DFT results

Cr$_2$F$_5$ in #15; LDA; lattice constant a 7.572 Å; lattice constant b 7.224 Å; c lattice constant 6.978 Å; ρ 4.027 g/cc; average nearest-neighbor distance ⟨d$_{NN}$⟩ 1.893 Å; β angle of the conventional unit cell 120.7 ° [expt.: a = 7.753, b = 7.523, c = 7.448 Å (2 K, neutron powder diffraction, on the paper's own axes)]
Ge$_2$BiSb$_3$Te$_8$, two-dimensional structure, isotropic in-plane strain of +2.25%; GGA-PBE; strain energy E$_s$ 6.912 meV/atom; average in-plane stress (tensile positive) 2.119 N/m
Y$_2$NP in #166, +1.6% [1-100] uniaxial strain, lateral dimensions fixed; GGA-PBEsol; density of electronic states g(E) within roughly 0.2 eV on either side of the Fermi level 0.130 states/eV per atom; strain energy E$_s$ 2.610 meV/atom; uniaxial normal stress (compression negative) 2.964 GPa
GeO, two-dimensional structure; SCAN; electron affinity (EA) 3.0 eV
ordered In$_{0.5}$Ga$_{0.5}$AlSe$_3$ in #8, -1.2% biaxial strain parallel to (001); PET-MAD-S 1.6+D3(BJ) (machine-learned potential); average volume per atom 27 Å³/atom
ordered TiSi$_{0.5}$Ge$_{0.5}$ in #12, -1% biaxial strain parallel to (001); revPBE; density of electronic states g(E) within roughly 0.2 eV on either side of the Fermi level 0.582 states/eV per atom
AlIn$_6$Sb$_7$ in #8; PET-OMat-S (machine-learned potential) (remark: without LO-TO splitting); ω$_{max}$(Γ) 281 cm-1
MnP-type SnPd, ε$_{biax}$ = +2% in the (100) plane, all other strains zero; LAK; computed band gap 0.0 eV [expt.: unstrained SnPd (B31, Pnma): band gap 0 eV (a metal, no gap)]
SnSi$_5$Ge$_6$ in #6, uniaxially strained by +0.8% along [100]; PET-OMAD-S (machine-learned potential); average volume per atom 22 Å³/atom
W4S3Se5 in P3m1, P3m1 order with 15% unlike pairs; GGA-PBE (remark: doubtful: it includes the strain energy of another functional's geometry); E$_{form}$ -0.7 eV atom⁻¹
Al$_3$NSb$_2$ in #156, -3.6% biaxial strain parallel to (0001); r2SCAN+rVV10 (remark: doubtful); D(E$_F$) 0.372 states/eV per atom
ZnMgSiO$_4$ in #74, uniaxially strained by -2.4% along [010]; rigid-ion Morse (force field); strain energy E$_s$ 4.832 meV/atom; uniaxial normal stress (compression negative) -6.889 GPa
ordered AgNaCl$_{1.5}$Br$_{0.5}$ in #25; MACE-MPA-0 (machine-learned potential); E$_{form}$ -1.2 eV atom⁻¹
Ga$_2$BaAs$_2$ in #14, P = 3 GPa; GGA-PBEsol; distance from As to its farthest first-shell neighbor 2.554 Å; ΔV/V$_0$ -6.408 %
SnPb$_4$S$_3$Te$_2$ in #107, +1.5% biaxial strain parallel to (001); SCAN; computed band gap 0.2 eV
TaGaBa$_4$O$_8$ in #12, uniaxially strained by +1.2% along [100]; GGA-PBE; lattice constant a 14.23 Å; lattice constant b 4.081 Å; c lattice constant 8.288 Å; ρ 6.713 g/cc; average nearest-neighbor distance ⟨d$_{NN}$⟩ 2.236 Å; shortest center-to-vertex distance in the Ba coordination polyhedron 2.762 Å
ZnCu$_2$Ni in #123; GGA-PBE; density of electronic states g(E) within roughly 0.2 eV on either side of the Fermi level 0.293 states/eV per atom; mean Fermi speed 6.413 10⁵ m/s; free-carrier plasma energy averaged over all directions 5.714 eV; basal-plane Drude plasma energy ħω_p 6.311 eV; intraband plasma frequency ω$_p$ (E ∥ c) 4.277 eV; (ρλ)_avg over directions 11.82 10⁻¹⁶ Ω m²
Mg₂SeSO₈ in Amm2; SevenNet-0 (machine-learned potential); average volume per atom 12 Å³/atom
Ti$_3$WHfC$_5$ in #160; PET-OMAD-S (machine-learned potential); bulk modulus B 258 GPa
In5PAsSb3 in R3m; PET-MAD-S 1.6 (machine-learned potential); elastic stiffness c44 19.70 GPa
ordered W$_{0.5}$Mo$_{0.5}$SeTe in #156, P = 1 GPa; optB88-vdW; computed band gap 0.6 eV
LuYCe$_2$O$_6$ in #6; GGA-PBE; E$_{form}$ -3.4 eV atom⁻¹
ordered Sn$_{0.125}$Si$_{0.875}$C in #156, +4.5% [0001]/[1-100] shear strain; LDA; computed band gap 0.7 eV
Ti$_2$AlCuO$_6$ in #146; rigid-ion Morse (force field); modulus of rigidity (Hill average) 80.57 GPa; Young's modulus (Voigt–Reuss–Hill average) 211.5 GPa; elastic stiffness c11 356.5 GPa; elastic stiffness c12 142.0 GPa; elastic stiffness c13 87.19 GPa; elastic stiffness c33 352.1 GPa